DFT results

Crystal	Space group	Case	experiment	Theory	Remark	Result
MgWPd6	P4/mmm	neutral Mg-on-W antisite, 32-atom cell, from the pure elements	-	DFT (r2SCAN)	-	defect formation energy -2.17 eV
Rb2Ag2GeS4	C2/c	Na substituting for Ag (site 1 of 2), 1 in 8	-	DFT (r2SCAN)	-	lattice constant a 7.535 Å; lattice constant b 22.26 Å; lattice constant c 6.396 Å; mean distance from the doped site to its 2 nearest neighbours 2.621 Å; change in volume per atom 0.846 %
Nb$_2$Zr$_3$Hf$_3$N$_8$	C2/m	C$_\text{i}^{0}$, 48-atom supercell, elemental reference states	-	hybrid DFT (HSE06)	doubtful: it includes the strain energy of another functional's geometry	defect formation energy 6.24 eV
VNbTa$_3$	C2/m	-	-	AM05	-	density of states within about 0.4 eV of the Fermi level 1.416 states/eV per atom
Co$_2$Fe$_7$Y$_3$	C2/m	Ir$_\text{Co}$, on 1 of 6 sublattice sites	-	HSE12s	-	density of states within about 0.4 eV of the Fermi level 0.454 states/eV per atom; spin polarisation near the Fermi level -36.79 %; net spin moment of the cell 57.87 μB; largest spin moment on one atom 3.159 μB
Zn$_2$CoTi$_3$	P4/mmm	Ni$_\text{Co}$, on 1 of 4 sublattice sites	-	revTPSS	doubtful: it includes the strain energy of another functional's geometry	substitution energy 0.03 eV
ordered Hf$_{0.25}$Ti$_{0.75}$O$_2$	Cm	V$_\text{Ti}^{0}$ (site 2 of 3), 36-atom supercell, elemental reference states	-	DFT (PBEsol)	-	defect formation energy 15.91 eV
Ga$_3$ScY$_4$C$_4$O$_4$	Pm	-	-	SevenNet-0 (machine-learned potential)	-	bulk modulus 120 GPa
CuCa$_2$O$_3$	Immm	Y$_\text{Ca}$, with 25% yttrium	-	hybrid DFT (HSE06)	-	density of states within about 0.4 eV of the Fermi level 0.197 states/eV per atom
CrNi4	I4/m	(001) surface, 5.2 Å film	-	DFT-LDA	-	surface energy 3.50 J/m2
Mo$_3$Nb$_2$Ta (110) surface	P4/mmm	slab thickness = 4.5 Å	-	DFT-LDA	-	density of states within about 0.2 eV of the Fermi level 1.313 states/eV per atom
SnZrTe$_4$	Imma	Sn$_\text{Te}^{0}$ (next to 1 Sn and 2 Zr), cell size N$_{atoms}$ = 24	-	hybrid DFT (HSE06)	-	density of states within about 0.4 eV of the Fermi level 0.278 states/eV per atom
YSeF	P2$_1$/m	I$_\text{Se}$ (site 4 of 4), on 1 of 16 sublattice sites	-	r²SCAN+rVV10	-	computed widest gap near the Fermi level 2.515 eV; computed gap between filled and empty levels 0.000 eV
In2Si2O7	C2/m	-	-	rSCAN	doubtful: it includes the strain energy of another functional's geometry	energy of formation -2.56 eV/atom
CaBi2O4	C2/m	(010) surface, 8.8 Å film	-	vdW-DF-C09	-	surface energy 1.13 J/m2
Ca6TiO8	Fm-3m	N substituting for O (5-fold site), 12.5% N	-	hybrid DFT (HSE06)	-	net spin moment of the cell 1 μB
BiSeO$_3$Cl	P2$_1$2$_1$2$_1$	O$_\text{i}^{0}$, cell size N$_{atoms}$ = 24	-	r²SCANh	-	computed widest gap near the Fermi level 4.146 eV; computed gap between filled and empty levels 4.146 eV
AgPd$_3$Ca$_2$As$_4$	P$\bar{4}$m2	Cd$_\text{Ag}$, on 1 of 4 sublattice sites	-	DFT (r2SCAN)	-	density of states within about 0.4 eV of the Fermi level 0.332 states/eV per atom
delafossite AlAgO$_2$	R$\bar{3}$m	-	band gap 3.2 eV (3-layer polytype, powder, diffuse reflectance)	r²SCAN-L	-	computed widest gap near the Fermi level 1.720 eV; computed gap between filled and empty levels 1.720 eV
Co$_4$Fe	R$\bar{3}$m	-	-	DFT (PBEsol)	-	lattice constant a 3.933 Å; lattice constant c 12.03 Å; density 9.018 g/cm³; mean distance to the nearest neighbour 2.369 Å; shortest distance between two atoms 2.347 Å
SnInAu$_2$Ba (110) surface	P4/nmm	slab thickness = 9.8 Å	-	r²SCAN+SOC	-	work function 3.72 eV
Hf3Si2	P4/mbm	(100) surface, 10.5 Å film	-	BEEF-vdW	-	computed band gap 0.00 eV
Ag1 Al2 Cu1 Te4	I-42m, no. 121	-	-	PET-OMat-S (machine-learned potential)	-	volume 29.6 Å³/atom
SnHf$_2$S$_5$Se	-	Zr$_\text{Hf}$ (next to 6 S) in a sheet, on 1 of 6 sublattice sites	-	hybrid DFT (HSE06)	-	electron affinity 5.33 eV
Ga$_2$In$_3$As$_2$Sb$_3$	R3m	-	-	DFT (r2SCAN)	-	lattice constant a 4.392 Å; lattice constant c 53.84 Å
SnCaBa (001) surface	Pnma	slab thickness = 9.6 Å	-	HSE03	-	electron affinity 1.96 eV
La3YO6	R-3	P substituting for O (site 1 of 2), 1 in 24	-	r²SCAN+D3(BJ)	-	computed widest gap near the Fermi level 2.002 eV; computed gap between filled and empty levels 0.919 eV
InPd$_2$Zr	P4/mmm	-	-	vdW-DF3-opt2	-	density of states within about 0.2 eV of the Fermi level 0.618 states/eV per atom; mean Fermi velocity 3.668 10⁵ m/s
Al$_2$NP (010) surface	Cm	slab thickness = 5.2 Å	-	DFT (PBEsol)	-	ionization energy 5.38 eV
Ca$_4$Sr$_8$Ba (100) surface	I4/m	slab thickness = 7.4 Å	-	r²SCAN+SOC	-	work function 2.63 eV
Co$_4$ZrHf$_5$Sc$_4$	P1	-	-	PET-OMat-S (machine-learned potential)	-	volume 19.3 Å³/atom
InSnAgSe$_3$	Cmcm	-	-	DFT (PBEsol)	-	volume 24.1 Å³/atom